crystal	symmetry	case	theory	remark	result	observed
MgCo5Ga4 intermetallic	#123	(110) surface plane, 6.1 Å thick film	HSE06 hybrid DFT	doubtful: it includes the strain energy of another functional's geometry	γ_surf 0.58 J/m²	-
magnesium hafnium oxide (MgHfO3)	#148	(10-11) surface plane, 13.1 Å thick film	DFT (PBEsol)	-	calculated bandgap 3.71 eV	-
Ge3C2	#119	In-on-Ge substitution (site 1 of 4), x_In = 8.33%	DFT (PBEsol)	-	electronic density of states near the Fermi level (within about 0.4 eV) 0.091 states/eV per atom	-
lutetium copper oxide (Lu2Cu2O5)	#12	-	MACE-MPA-0 (machine-learned potential)	-	volume per atom 11.8 Å³/atom	Lu2Cu2O5 (Pna21): volume = 12.50 Å³/atom (diffraction)
LaYTa2O8	C2	-	r2SCAN meta-GGA	-	direction-averaged hole mass mh (harmonic mean) 1.982 mₑ; G_VRH 68.36 GPa; aggregate Young's modulus Y (VRH) 178.2 GPa; excess enthalpy over a mechanical mixture of C2/c YTaO4 and C2/c LaTaO4 13.22 meV per atom; Voigt-Reuss-Hill Poisson ratio ν_VRH 0.303; longitudinal wave velocity of the polycrystalline aggregate 5.643 km s⁻¹	-
MgPd6Ag5 intermetallic	#65	-	DFT (PBEsol)	-	compression modulus 148 GPa	-
tungsten molybdenum silicide (W3MoSi8)	#123	neutral Si monovacancy (site 3 of 4), 48-site supercell	r2SCAN meta-GGA	-	electronic density of states near the Fermi level (within about 0.4 eV) 0.228 states/eV per atom	-
ScHfTe4	P2/m	-	rVV10	-	electronic density of states near the Fermi level (within about 0.2 eV) 0.387 states/eV per atom; G_VRH 14.40 GPa; aggregate Young's modulus Y (VRH) 37.45 GPa; Voigt-Reuss-Hill Poisson ratio ν_VRH 0.300	-
NaHS	#160	Sb-on-S substitution, 1-in-12 replacement	DFT (PBEsol)	-	net spin magnetisation per cell 1 Bohr magnetons; maximum local spin moment 0.062 Bohr magnetons	-
HfPtS4	P-3m1	neutral S-on-Pt antisite, 24-atom cell	HSE06+D3(BJ)	-	calculated energy of the lowest unoccupied state relative to the highest occupied state 0.559 eV	-
Cu2SiS2Se	#44	(010) surface plane, 16.5 Å thick film	vdW-DF-cx	-	EA 4.09 eV	-
Y3Ag8 intermetallic	#12	(001) surface plane, 10.9 Å thick film	r2SCAN meta-GGA	-	average nearest-neighbor distance ⟨dNN⟩ 2.917 Å; extent of the slab's atomic coordinates along the surface normal 9.305 Å; smallest interatomic separation 2.876 Å	-
NiCu2Zn3 intermetallic	#123	-	r2SCAN meta-GGA	-	volume per atom 12.2 Å³/atom	-
indium vanadium selenide (InVSe2)	#187	-	DFT (PBEsol)	-	electronic density of states near the Fermi level (within about 0.2 eV) 0.516 states/eV per atom; average Fermi velocity 3.533 10⁵ m/s; G_VRH 26.25 GPa; aggregate Young's modulus Y (VRH) 68.09 GPa; stiffness matrix element C11 123.4 GPa; stiffness matrix element C12 37.95 GPa	-
calcium magnesium tantalum nitride (CaMgTaN3)	#11	-	r2SCAN meta-GGA	-	volume per atom 11.9 Å³/atom	-
Ta3In	P4/mmm	(110) surface, 7.2 Å film	r2SCAN+D3(BJ)	-	electronic density of states near the Fermi level (within about 0.2 eV) 0.836 states/eV per atom	-
NiAs-type AlAs	P63/mmc	Be substituting for Al, 1 in 18	SCAN+rVV10	doubtful: it includes the strain energy of another functional's geometry	substitution energy 1.17 eV	-
Ca3Zn intermetallic	#63	neutral B interstitial, Ca-rich limit, 24-atom supercell	TM	doubtful: it includes the strain energy of another functional's geometry	E_f 1.06 eV	-
CaTlSCl	#160	-	optB88-vdW	-	stiffness matrix element C13 15.30 GPa; stiffness matrix element C33 37.08 GPa; stiffness matrix element C44 9.62 GPa; Voigt-Reuss-Hill Poisson ratio ν_VRH 0.289	-
Si2CGe	#26	-	HSE06 hybrid DFT	-	electronic density of states near the Fermi level (within about 0.4 eV) 0.042 states/eV per atom	-
GeAs2	-	neutral As monovacancy (site 4 of 4) in a sheet, 48-site supercell	WC	-	net spin magnetisation per cell 1 Bohr magnetons; maximum local spin moment 0.126 Bohr magnetons	-
calcium molybdenum oxide (Ca6MoO8)	#225	neutral H interstitial, 30-site supercell	GAM	-	electronic density of states near the Fermi level (within about 0.4 eV) 0.186 states/eV per atom; spin polarisation of the electronic states near the Fermi level 100 %; net spin magnetisation per cell 5 Bohr magnetons; maximum local spin moment 2.184 Bohr magnetons	-
YbNi4Au	F-43m	neutral Yb vacancy, 24-atom cell, from the pure elements	AM05	doubtful: it includes the strain energy of another functional's geometry	E_f 4.60 eV	-
hexagonal-diamond Ge	P63/mmc	B substituting for Ge, 1 in 48	HSE06 hybrid DFT	-	calculated maximum gap around the Fermi energy 0.373 eV; calculated energy of the lowest unoccupied state relative to the highest occupied state 0.000 eV	-